CsBa2SnS4Cl (P21/c): calculated and measured properties

Volume. Measurements give 30.44 Å³/atom (153 K, diffraction). Calculations give 30.8 Å³/atom with r²SCAN+D3, 28.81 Å³/atom with LDA, 30.21 Å³/atom with vdW-DF-cx, 31.52 Å³/atom with PBE0, 31.59 Å³/atom with HSE06, 30.07 Å³/atom with GGA-PBEsol, 29.68 Å³/atom with HSE06+D3, 31.04 Å³/atom with r²SCAN+D4, 32.12 Å³/atom with GGA-PBE, 30.76 Å³/atom with revPBE+D3, 31.43 Å³/atom with MS2, 30.72 Å³/atom with rev-vdW-DF2, 30.68 Å³/atom with r²SCAN+rVV10 and 31.47 Å³/atom with r²SCAN.